First-principles data

* CdCu2GeS4 (P1, triclinic): HSE volume per atom 20.1 Å³ per atom; vs observed: CdCu2GeS4 (Pmn21): volume = 19.85 Å³/atom (diffraction)